First-principles data

compound  space group  system  functional  remark  result  measured
trigonal MoTaN2  P3m1, #156  -  DFT-PBEsol  -  bulk modulus 261 GPa  -
monoclinic Bi2Sb6Se5STe6  Pm, #6  -  MACE-MPA-0+D3(BJ) (machine-learned potential)  -  volume 29.2 Å³ per atom  -
SnSi7Ge7C  R3m  -  MACE-MPA-0 (machine-learned potential)  -  formation energy 0.14 eV per atom  -
(010) orthorhombic PtSi surface  -  film thickness 5.4 Å  PET-MAD-S 1.6 (machine-learned potential)  -  surface energy 1.59 J/m²  -
hexagonal MoSe2  P6_3/mmc, #194  with -3% equibiaxial strain applied parallel to (0001)  PBE+D3(BJ)  -  lattice constant a 3.180 Å; lattice constant c 12.87 Å  unstrained MoSe2 (hexagonal, P63/mmc): a = 3.3, c = 12.8 Å
orthorhombic CdSb  Pbca, #61  -  DFT-PBE  -  lattice constant a 6.596 Å; lattice constant b 8.412 Å; lattice constant c 8.717 Å; density 6.432 g/cm³; mean distance to the nearest neighbour 2.854 Å; shortest distance between two atoms 2.854 Å  a = 6.47 Å (300 K, on the paper's own axes), density 6.92 g/cm³ (300 K)
wurtzite ZnO  P63mc  (10-10) surface, 5.6 Å film  HSE06@PBE  -  ionization energy 7.34 eV  ionisation energy 8 eV ((10-10) face)
(110) monoclinic Mo4Nb3 surface  C2/m, #12  film thickness 9.2 Å  DFT-PBEsol  -  density of states within about 0.2 eV of the Fermi level 1.030 states/eV per atom  -
monoclinic Cu7InO4  C2/m, #12  point defect Cu_i^{0}, 24-atom cell, μi = μi(pure element)  DFT-PBE  -  formation energy 1.32 eV  -
SnSiO4  Cmmm  Bi substituting for Sn, 1 in 8  PBE+D3  doubtful  net spin moment of the cell 0.036 μB; largest spin moment on one atom 0.007 μB  -
zircon-type YAsO4  I4_1/amd, #141  -  DFT-PBE  -  shear modulus (Hill average) 53.79 GPa; Young's modulus (Hill average) 140.8 GPa; elastic constant C11 212.3 GPa; elastic constant C12 37.37 GPa; elastic constant C13 86.17 GPa; elastic constant C33 298.5 GPa  -
dhcp Co  P63/mmc  (0001) surface, 13.9 Å film  DFT-r2SCAN  -  density of states within about 0.2 eV of the Fermi level 0.640 states/eV per atom; spin polarisation near the Fermi level -60.10 %; largest spin moment on one atom 1.888 μB  -
GaIn3N4  P-43m  Zn substituting for Ga, 1 in 4  PBEsol+D3  -  calculated gap between filled and empty levels 0.000 eV  -
(11-20) trigonal PdTeSe surface  P3m1, #156  film thickness 5.8 Å  DFT-PBE  doubtful: it includes the strain energy of another functional's geometry  surface energy 0.57 J/m²  -
SrPbTi2O6  I-42m  -  DFT-PBEsol  -  highest zone-centre vibration of the computed cell 803.3 cm⁻¹  -
hexagonal MoWTe4  P-6m2, #187  point defect In_Mo, substituted fraction x = 1/4  DFT-PBE  -  calculated gap between filled and empty levels 0.000 eV  -
rhombohedral Ga2In2P3As  R3m, #160  -  DFT-r2SCAN  -  lattice constant a 4.046 Å; lattice constant c 39.92 Å  -
SnGeS2Te2  -  nanosheet  DFT-HSE06  -  calculated band gap 0.00 eV  -
(100) tetragonal GaIn2P3 surface  I-4m2, #119  film thickness 6.1 Å  DFT-PBE  -  ionization energy 5.18 eV  -
(110) GaSb surface  -  film thickness 8.8 Å  DFT-PBE  -  ionization energy 4.53 eV  ionisation energy 4.79 eV (single crystal, (110) face, 1x1 surface)
orthorhombic SiGe  Imm2, #44  point defect Bi_Ge, (110)-oriented, in-plane biaxial strain of -1.2%, 1 of 16 sites doped  DFT (LDA)  -  calculated gap between filled and empty levels 0.000 eV  -
(110) tetragonal VTiN2 surface  P4/mmm, #123  film thickness 10.3 Å  DFT-PBEsol  -  mean distance to the nearest neighbour 2.012 Å; distance between the film's outermost nuclei 8.451 Å; shortest distance between two atoms 1.900 Å  -
SiSn  F-43m  neutral Sn vacancy, 32-atom cell  RPBE  doubtful  net spin moment of the cell 0.397 μB; largest spin moment on one atom 0.034 μB  -
monoclinic SbPO4  P2_1/m, #11  -  PBE0@PBE  -  calculated band gap 6.02 eV  -
K2ICl  P4/mmm  -  PBE0  -  calculated band gap 6.09 eV  -
fluorite-type PtAl2  Fm-3m  -  DFT-PBE  -  density of states within about 0.4 eV of the Fermi level 0.392 states/eV per atom  -
orthorhombic RuOCl2  Immm, #71  nanosheet, layer number N = 1  PBE+D3(BJ)  -  density of states within about 0.2 eV of the Fermi level 0.251 states/eV per atom  -
trigonal InCu2ScO4  P-3m1, #164  point defect In_Cu^{0}, 32 atoms per supercell  DFT (LDA)  -  mean outward shift of the defect site's first shell of neighbours 0.158 Å; largest shift of a host atom 0.248 Å  -
trigonal Ga3InSe4  P3m1, #156  point defect Te_Se (site 4 of 4), substituted fraction x = 1/16  DFT-HSE06  -  calculated widest gap near the Fermi level 1.485 eV; calculated gap between filled and empty levels 1.485 eV  -
WSn2  P6222  (0001) surface, 10.0 Å film  DFT-PBE  -  mean distance to the nearest neighbour 2.787 Å; distance between the film's outermost nuclei 7.855 Å; shortest distance between two atoms 2.696 Å  -
orthorhombic TiZr2HfO8  Cmmm, #65  point defect N_O (next to 1 Hf and 2 Zr), substituted fraction x = 1/16  r²SCANh  doubtful  calculated widest gap near the Fermi level 2.172 eV  -
rhombohedral AlGaS3  R3c, #161  -  PET-OMat-S (machine-learned potential)  -  formation energy -0.75 eV per atom  -